We ran hybrid DFT (HSE06) on NbMo3CN3 (P3m1) ((0001) in-plane biaxial strain of +2.4%) and found that its density of states N(E) averaged over approximately EF ± 0.2 eV is 0.240 states/eV per atom. When Mg4S2SeTe (P3m1) is calculated with hybrid DFT (HSE06), the calculated E_gap is 2.33 eV. We ran rVV10 on C8H6Br2N2 (Pca21) and found that its lowest optical-branch frequency at the BZ center (negative for an imaginary mode) is 22.24 cm^-1. We ran hybrid DFT (HSE06) on RuCu5Al (R3m) and found that its formation enthalpy is 0.09 eV per atom. We ran rMS-RPBEl on Ru3PtGa4 (R-3m) (remark: doubtful: it includes the strain energy of another functional's geometry) and found that its formation enthalpy is -0.47 eV per atom. We ran DFT (LDA) on TiMnCoGa (F-43m) (remark: without LO-TO splitting) and found that its maximum zone-center phonon frequency (no LO-TO splitting) is 278 cm^-1. We ran DFT (r2SCAN) on MoWTl2O8 (Pmmm) and found that its volume per atom is 13.3 Å^3/atom. When Cd6Au (R-3) is calculated with DFT (LDA), the density of states N(E) averaged over approximately EF ± 0.2 eV is 0.299 states/eV per atom. We ran DFT (PBEsol) on Fe4Pt3 (I4/mmm) and found that its ρ is 14.55 g/cm³, its nearest-neighbor distance averaged over all atoms is 2.624 Å, its lattice parameter a is 2.673 Å, its unit cell dimension c is 25.83 Å and its average Pt-site bond length (8 nearest neighbors) is 2.655 Å. When TaMoW4 (C2/m) is calculated with PET-MAD-S 1.6 (machine-learned potential), the VRH shear modulus G is 107.1 GPa, the E_Hill is 274.6 GPa, the Poisson's ratio from the Hill-averaged bulk and shear moduli is 0.283, the longitudinal sound speed in the polycrystalline material is 4.518 km/s, the transverse wave speed cT in a polycrystalline solid is 2.487 km/s and the θD from the mean sound velocity is 326.2 K. We ran DFT (PBEsol) on Mn2CoIn (F-43m) ((001) in-plane biaxial strain of +2.4%) (remark: doubtful) and found that its density of states N(E) averaged over approximately EF ± 0.2 eV is 0.687 states/eV per atom, its average vF is 1.872 10⁵ m/s, its near-EF spin polarization is -2.59 %, its largest atomic spin magnetic moment is 3.153 μ_B, its strain-induced change in total energy is 6.298 meV atom⁻¹ and its ⟨σ∥⟩ (tension positive) is 2.741 GPa. We ran DFT (PBEsol) on CaFeSn (P4/nmm) (remark: without LO-TO splitting) and found that its maximum zone-center phonon frequency (no LO-TO splitting) is 215 cm^-1. We ran MACE-MPA-0+D3(BJ) (machine-learned potential) on LaSnTe3 (P-31m) and found that its formation enthalpy is -0.76 eV per atom. When CoCuAuAgSn4 (Cm) is calculated with DFT (PBEsol), the volume per atom is 19.6 Å^3/atom. We ran MACE-MPA-0 (machine-learned potential) on Fe2AgMg3 (P4/mmm) and found that its VRH shear modulus G is 35.87 GPa, its E_Hill is 92.45 GPa, its stiffness matrix element C11 is 143.0 GPa, its stiffness matrix element C12 is 29.40 GPa, its stiffness matrix element C13 is 56.67 GPa and its stiffness matrix element C33 is 90.18 GPa. We ran MACE-MPA-0 (machine-learned potential) on La2Co4InGa3 (P-4m2) and found that its volume per atom is 18.2 Å^3/atom. We ran HISS on LaAuAg (I4mm) (same cell size and shape as HfAuAg) and found that its calculated E_gap is 0.00 eV. We ran SevenNet-l3i5 (machine-learned potential) on Ta2IrO6 (P-3m1) (on the lattice of Ru2IrO6) and found that its bulk elastic modulus is 353 GPa. We ran PET-OMAD-S+D3(BJ) (machine-learned potential) on C2HgN2 (I-42d) (+4.5% shear deformation between [110] and [001]) (remark: doubtful: it relaxed to a cell whose proportions differ from the given one's by over 8%) and found that its strain-induced change in total energy is 0.632 meV atom⁻¹ and its shear stress τ is 0.190 GPa. When Cu3FeSe2S2 (Cmm2) is calculated with optB88-vdW, the volume per atom is 19.9 Å^3/atom. We ran r2SCAN+D3(BJ) on P (phosphorus) (Pa-3) (under an applied pressure of 3 GPa) and found that its volume per atom is 13.7 Å^3/atom. As measured, P (Cmce) at ambient pressure has a volume of 19.03 Å³/atom (293 K, diffraction). When Cd2Zn4S5Te (P3) is calculated with GW (G₀W₀@HSE06), the calculated E_gap is 3.07 eV. We ran DFT (LDA) on RhNi3Cu4 (I4/mmm) (under an applied pressure of 20 GPa) and found that its net magnetic moment μ is 0.08 μB/atom. We ran MVS on Hf4VS8Te2 (P3m1) and found that its net magnetic moment μ is 0.08 μB/atom. We ran SCAN on Mg2HgBeTe4 (P3m1) and found that its volume per atom is 31.0 Å^3/atom. We ran DFT (r2SCAN) on Ba2VO4 (I4/mmm) (remark: doubtful: so small a gap may close between the k-points) and found that its calculated E_gap is 0.06 eV. When KLiCd3O4 (Cm) is calculated with PBEsol+D3 (remark: doubtful: it includes the strain energy of another functional's geometry), the formation enthalpy is -1.39 eV per atom. When Au2Al2SeS3 (C2) (same cell size and shape as Ag2Al2SeS3) is calculated with DFT (PBEsol) (remark: doubtful), the average Au-site bond length (4 nearest neighbors) is 2.632 Å. We ran HSE12 on stannite-type CZTSe and found that its calculated Eg (direct) is 0.936 eV. Experimentally, Cu2ZnSnSe4 (kesterite, I-4) has a band gap of 1.0 eV (approximate value). We ran hybrid DFT (HSE06) on Si5S6 (C2/m) (+1.6% [100] uniaxial strain, lateral dimensions fixed) and found that its calculated E_gap is 0.00 eV. When ilmenite-type LiNbO3 (R-3) (+2.25% uniaxial strain along [1-100]) is calculated with DFT (r2SCAN), the strain-induced change in total energy is 2.558 meV atom⁻¹ and the uniaxial stress (tension positive) is 3.410 GPa. When W2Mo2S2Te5Se (Cm) is calculated with r2SCAN+D3(BJ), the electron effective mass is 0.66 m0.